crystal & symmetry & case & method & remark & result & lab value \\
\hline
copper silver boride (Cu₂AgB) & R3m & in the unit cell of Pd₂AgB & HSE & - & calculated VBM–CBM gap 0.00 eV & - \\
ordered Hg₀.₅Zn₀.₅Se₀.₇₅Te₀.₂₅ & R3m & - & r2SCAN+rVV10 & doubtful: the gap is so narrow that the bands may be crossed or inverted & calculated VBM–CBM gap 0.10 eV & - \\
Ti2NiAu & P4mm & +2.4% biaxial strain in the (100) plane, other dimensions held & SCAN & - & DOS near E_F (about ±0.2 eV) 0.770 states/eV per atom; mean Fermi velocity ⟨v_F⟩ 2.833 10⁵ m/s & - \\
β-HfMo₂O₈ & C2/c & (001) biaxial strain, ε = +2% & PET-MAD-S 1.6 (machine-learned potential) & - & E_strained − E_unstrained 5.933 meV atom⁻¹; average in-plane stress (σ_xx + σ_yy)/2 (tensile > 0) 3.542 GPa & - \\
ordered In₀.₇₅Ga₀.₂₅P₀.₅Sb₀.₅ & Cm & at 3 GPa & r²SCAN & - & calculated VBM–CBM gap 0.15 eV & - \\
scandium yttrium aluminum nitride (Sc₂YAl₂N₅) & R3m & - & r2SCAN+D3(BJ) & - & calculated minimum direct band gap 1.490 eV & - \\
Ag6Au2Te3Se & R3 & - & GGA-PBEsol & - & mean atomic volume 23.5 Å^3/atom & - \\
lanthanum yttrium silver telluride (La₃YAg₄Te₈) & P1 & - & GGA-PBEsol & - & bulk modulus B_0 42 GPa & - \\
6H-SiC & P63mc & +2% biaxial strain in the (11-20) plane & r²SCAN & - & static k value 10.1 & unstrained SiC (6H, P63mc): static permittivity = 9.66 (300 K) \\
cesium mercury lead chloride (Cs₂HgPbCl₆) & Fm3̄m & - & GGA-PBEsol & - & formation energy from the elements -1.41 eV/atom & - \\
intermetallic MoCu₂ & I4/mmm & - & HSE & doubtful: it includes the strain energy of another functional's geometry & formation energy from the elements 0.27 eV/atom & - \\
intermetallic Y₆AgAu₃In₂ & I4mm & - & HSEsol & - & DOS near E_F (about ±0.4 eV) 0.478 states/eV per atom; Y₃Ag₂In–Y₃Au₂In mixing energy (P4/mmm endmembers as reference) -3.333 meV atom⁻¹ & - \\
In₇P₂As₂Sb₃ & R3m & +2.4% [0001] uniaxial strain, lateral dimensions fixed & GGA-PBEsol & - & calculated VBM–CBM gap 0.00 eV & - \\
ordered Hf₀.₅Zr₀.₅O₂ & Pmn2₁ & - & HSE06+BSE & - & n at 589 nm including e–h interaction 2.405 & - \\
calcium cobalt silver germanide (CaCoAgGe₂) & F222 & - & optB86b-vdW & - & calculated VBM–CBM gap 0.00 eV & - \\
zinc gallium germanide (Zn₄GaGe) & Pmmm & - & r²SCAN & - & mean atomic volume 15.8 Å^3/atom & - \\
barium aluminum oxide (BaAl₂O₄) & Ama2 & - & GGA-PBEsol & - & static k value 10.8 & - \\
ordered Ba₀.₅Sr₀.₅La₂ZnO₅ & I422 & - & SevenNet-l3i5+D3(BJ) (machine-learned potential) & - & mean atomic volume 15.0 Å^3/atom & - \\
Sr2Ca2As2S & I4/mmm & - & r2SCAN-L & - & direction-averaged hole mass m_h (harmonic mean) 0.455 m₀ & - \\
In4N3As & Pm & - & PET-OMat-S (machine-learned potential) & - & mean atomic volume 18.9 Å^3/atom & - \\
CsNO₂ & Imm2 & - & r2SCAN+D3(BJ) & - & formation energy from the elements -1.00 eV/atom & CsNO2 (cubic, Pm-3m): formation enthalpy = -369.4 kJ/mol (298 K) \\
Li₂PbGeSe₂S₂ & Fmm2 & - & HSE & - & calculated VBM–CBM gap 2.69 eV & - \\
MgAuZn2Se4 & I-42m & +2.4% biaxial strain in the (001) plane & PET-OMAD-S (machine-learned potential) & - & lowest zone-center optical phonon frequency (negative if imaginary) 40.05 cm⁻¹ & - \\
ordered Al₀.₆In₀.₄P₀.₈Sb₀.₂ & P1 & - & HISS & doubtful & m_e* 0.32 m₀ & - \\
MgZn3S4 & P-43m & -1.5% biaxial strain in the (001) plane & evGW0@PBEsol & - & calculated minimum direct band gap 3.737 eV & Zn0.75Mg0.25S (alloy, P63mc): band gap = 3.95 eV (film, 300 K, optical transmission) \\
γ-CuTi-type AgTi & - & - & r²SCAN & - & mean atomic volume 17.1 Å^3/atom & AgTi (P4/mmm): volume = 17.17 Å³/atom (diffraction) \\
Ag2TlGaSSe3 & P1 & - & r²SCAN & doubtful: the gap is so narrow that the bands may be inverted & direction-averaged hole mass m_h (harmonic mean) 0.130 m₀ & - \\
thortveitite-type In₂Si₂O₇ & - & - & AM05 & - & formation energy from the elements -2.26 eV/atom & - \\
K2NiF4-type Ca2SiO4 & I4/mmm & -1% biaxial strain in the (100) plane & GGA-PBEsol & without LO-TO splitting & maximum zone-center phonon frequency (no LO-TO splitting) 777 cm⁻¹ & - \\
iron aluminum silicide (Fe₂AlSi) & P4/mmm & (100) biaxial strain, ε = -3.6% & SCAN & - & DOS near E_F (about ±0.2 eV) 0.672 states/eV per atom; mean Fermi velocity ⟨v_F⟩ 3.244 10⁵ m/s; E_strained − E_unstrained 51.54 meV atom⁻¹; average in-plane stress (σ_xx + σ_yy)/2 (tensile > 0) -21.50 GPa & - \\
Nb2Fe & P-3m1 & - & HSE & - & bulk modulus B_0 208 GPa & - \\
CrB-type VB & Cmcm & -2.4% uniaxial strain along [010], other dimensions held & LDA & - & DOS near E_F (about ±0.2 eV) 0.294 states/eV per atom; mean Fermi velocity ⟨v_F⟩ 3.950 10⁵ m/s & - \\